Q: What does HSE06 give for orthorhombic Ti3AlB4 [Pmmm]?
A: The N(E) within ~0.4 eV of E_F is 0.312 states/eV per atom.

Task: estimate the TPSSh result for tetragonal MnAlGe (manganese aluminum germanide) [I4mm].
Answer: theoretical electronic band gap 1.31 eV
In the lab, MnAlGe (P4/nmm) shows a band gap of 0 eV (metallic, no gap).

Q: What does SG4 give for neutral antisite bromine on the chlorine sublattice in a sheet of ZrBrCl (36-atom cell, from the pure elements) (remark: doubtful: it includes the strain energy of another functional's geometry)?
A: The defect formation energy is 0.32 eV.

Q: What does SCAN+rVV10 give for a cadmium atom occupying an aluminum lattice site (site 4 of 4) in orthorhombic Pt2AgCuAl4 [Pmm2] (1 in 16)?
A: The N(E) within ~0.4 eV of E_F is 0.250 states/eV per atom.

Task: estimate the r2SCAN result for neutral antisite gallium on the selenium sublattice in TlSe-type InGaSe2 [I4/mcm] (32-atom cell).
Answer: average outward displacement of the defect's nearest neighbors -0.052 Å and maximum host-atom displacement 0.359 Å

Task: estimate the r2SCAN+D3(BJ) result for NbMoN2 [Pmma].
Answer: N(E) within ~0.4 eV of E_F 0.416 states/eV per atom

Q: What does SCAN give for Sc4Te3Se3 [C2] (remark: doubtful: it includes the strain energy of another functional's geometry)?
A: The ΔH_f is -1.58 eV per atom.

Task: estimate the r2SCAN+D3(BJ)+SOC result for orthorhombic WMoGeSi3(010) [Cmcm] (4.0 Å film).
Answer: electron work function 4.70 eV

Task: estimate the optB88-vdW result for tetragonal Ta8Ni(110) [I4/mmm] (13.5 Å film).
Answer: electron work function 4.52 eV

Task: estimate the PET-OMat-S (machine-learned potential) result for Y2PTe [P63/mmc].
Answer: ΔH_f -1.62 eV per atom

Task: estimate the HISS result for a silver atom occupying a rhodium lattice site in hexagonal BaRh2In9 [P6/mmm] (1 in 4).
Answer: N(E) within ~0.4 eV of E_F 0.288 states/eV per atom

Q: What does HSE06 give for monoclinic In4HgTe3(110) [P2/c] (11.1 Å film) (remark: doubtful: it includes the strain energy of another functional's geometry)?
A: The surface energy σ is 0.23 J/m2.